First-principles data

Formula; Space group; Case; Theory; Remark; Conduction-band effective mass [m_e]; lab value
ZrOS; F-43m; -; PBEsol; -; 0.45; -
ramsdellite MnO2; Pnma; -; PBE; doubtful; 2.31; -
GeSb2STe3; -; sheet, -3% uniaxial strain in its plane, at right angles to a shortest lattice vector; r2SCAN; doubtful; 0.27; -
Mo3WS3Te5; Pm; -0.8% (001) biaxial strain; r2SCAN; doubtful; 0.59; -
MoZrLi2O6; R3; at 2.5 GPa; PBE; doubtful; 1.51; -
ordered In0.75Ga0.25Se; P3m1; -; r²SCAN+rVV10; -; 0.11; -
cubic SrTiO3; Pm-3m; on the lattice of BaTiO3; PBE+U; -; 0.71; SrTiO3 (Pm-3m): electron mass 1.5 mₑ (a cyclotron mass, at a low temperature, by quantum oscillations, on electron-doped single crystals)
Ba2NF; P-3m1; +1.5% (0001) biaxial strain; PBE; doubtful; 0.32; -
SiSe2; Ibam; -2.4% uniaxial strain along [001]; r²SCAN+D3(BJ); -; 0.70; -
ordered Ge1.5Si1.5N4; R3; -3.6% [0001] uniaxial strain; PBEsol; -; 0.40; -
PbCdSSe; Cm; -; rSCAN; -; 0.55; -
ZnMgSiGeO6; R3; +3% (0001) biaxial strain; PBE; -; 0.30; -